Calculated properties

Crystal  Space group  Case  Functional  Result  experimental value
H₁₆AsP₃F₄  Cm, no. 8  -  PBE+D3(BJ)  enthalpy of formation -0.48 eV atom⁻¹  -
MnP-type nickel monosilicide  -  -  DFT (PBE)  cell length a 5.197 Å; cell length b 3.341 Å; c 5.631 Å  a = 5.173, b = 3.338, c = 5.605 Å (diffraction, on the paper's own axes)
titanium tantalum niobium carbide Ti₃Ta₂NbC₆  C2/m, no. 12  (1 0 0) slab, 14.0 Å thick film  DFT (PBEsol)  work function Φ 4.01 eV  -
HgMgS2  P4/mmm  (110) surface, 8.0 Å film  DFT (PBEsol)  surface energy 0.36 J/m²  -